crystal, symmetry, system, theory, calculated band gap [eV], experiment
Al₂O₄Zn spinel, -, -1.2% biaxial strain in the (001) plane, HSE06@PBE, 6.09, -
Hf2SSe3, P3m1, +2.4% uniaxial strain along [11-20], GLLB-SC, 1.00, "unstrained Hf2SSe3 (alloy, P-3m1): band gap = 1.35 eV (300 K, optical absorption edge)"
cubic perovskite BaMoO3, Pm-3m, -, DFT-HSE06, 0.00, -
LiNbO3-type GeO₃Zn, -, -, DFT-r2SCAN, 2.38, -
ordered Hf₀.₅Zr₀.₅O₂, "Pc, No. 7", -, DFT-r2SCAN, 4.48, -
PtS₂SeSn₂Te₃, "P3m1, No. 156", -, DFT-HSE06, 0.00, -
O₆PbSn₂Sr, "P4/mmm, No. 123", -, HSE06@PBE, 2.76, -
Ge₂N₄Si, "Cc, No. 9", +3.6% shear strain between [100] and [010], HSE06@PBE, 3.64, -
AgCuCl2, R-3m, at 12 GPa, DFT-r2SCAN, 0.79, -
GeBiGaSe4, I-4m2, at 1 GPa, DFT-PBE, 0.00, -
CuSn3O4, P4mm, "+1.6% biaxial strain in the (001) plane, other dimensions held", r²SCAN+D3(BJ), 0.00, -
ordered Ge₀.₅Sn₀.₂₅Si₀.₂₅O₂, "P1, No. 1", -2.25% biaxial strain in the (001) plane, HSE06@PBE, 5.13, -
GaInO₃, "R-3, No. 148", -, GW (G₀W₀@PBE), 3.07, "GaInO3 (β-Ga2O3 type, C2/m): band gap = 3.3 eV (approximate)"
ordered Si₀.₅Sn₀.₅, "R-3m, No. 166", -, HSE06@PBE, 0.88, -
CuV2S4, Fd-3m, -, vdW-DF-cx, 0.00, "band gap = 0 eV (spinel, a metal, no gap)"
O₃SiZn, "R32, No. 155", +3.6% uniaxial strain along [0001], HSE06@PBE, 4.69, -
I₂SbSe₁₆Ta₃, "F222, No. 22", -, DFT-PBEsol, 0.00, -
Zn4SnSiO8, I-4, "-1.5% biaxial strain in the (110) plane, other dimensions held", DFT-PBEsol, 1.85, -
1T-SSeSn, -, -, GW (G₀W₀@PBE), 1.29, "SSeSn (alloy, P-3m1): band gap = 1.59 eV (nanostructure, diffuse reflectance)"
ordered Ge₀.₂₅Sn₀.₇₅S₁.₂₅Se₀.₇₅, "Pm, No. 6", -, r²SCANh, 1.23, -
Al4SeS3, P3m1, -, DFT-r2SCAN, 1.59, -
wurtzite AlAs, "P6₃mc, No. 186", +3.6% biaxial strain in the (10-10) plane, HSE06@PBE, 1.91, unstrained AlAs (F-43m): band gap = 2.16 eV (298 K)
CdCu, "Pm-3m, No. 221", "+1.5% biaxial strain in the (001) plane, other dimensions held", DFT-r2SCAN, 0.00, -
H₂Se, "P4₂nm, No. 102", -, HSE06@PBE, 4.61, -